DFT results

PBEsol gives OsB [P-6m2] a V/N of 10.2 Å³ per atom.

HSE06 predicts that CaB2C2 [I4/mcm] has a V/N of 10.6 Å³ per atom.

r²SCAN+rVV10 predicts that Tl$_2$AgScCl$_6$ [C2/m] has a V/N of 26.2 Å³ per atom.

r2SCAN predicts that Na$_3$Sm$_2$(BO$_3$)$_3$ [Ima2] has a V/N of 11.6 Å³ per atom.

r²SCAN+D4 predicts that PtHf2Se4S2 [P-3m1] has a V/N of 23.6 Å³ per atom.

r2SCAN gives barium thioaluminate [Cccm] a V/N of 25.8 Å³ per atom.

r²SCAN+rVV10 gives CaCuSbAs [P4/nmm] a V/N of 21.6 Å³ per atom.

r2SCAN predicts that ZrCu$_2$Hg [Fm-3m] has a V/N of 16.0 Å³ per atom.

r²SCAN+rVV10 gives Ti$_2$O$_3$(OH)$_2$·2H$_2$O [C2/m] a V/N of 8.7 Å³ per atom.

PBE gives Ca$_6$Tl$_5$F$_2$ [I4/mmm] a V/N of 26.2 Å³ per atom.

Measurements on TiSnSb (Fddd) find a volume of 21.56 Å³/atom (diffraction). r2SCAN gives TiSnSb [Fmmm] a V/N of 21.8 Å³ per atom.

r²SCAN+rVV10 predicts that Pb$_4$TeBr$_6$ [Cm] has a V/N of 31.2 Å³ per atom.

r2SCAN gives TiMoAl6 [P4/mmm] a V/N of 15.1 Å³ per atom.

r2SCAN predicts that Li$_3$Pd$_4$Cu$_3$ [P-6m2] has a V/N of 13.2 Å³ per atom.

r²SCAN+U predicts that Li2FeO3 [Immm] has a V/N of 8.3 Å³ per atom.

r2SCAN gives MgBeF$_4$ [Cmcm] a V/N of 11.2 Å³ per atom.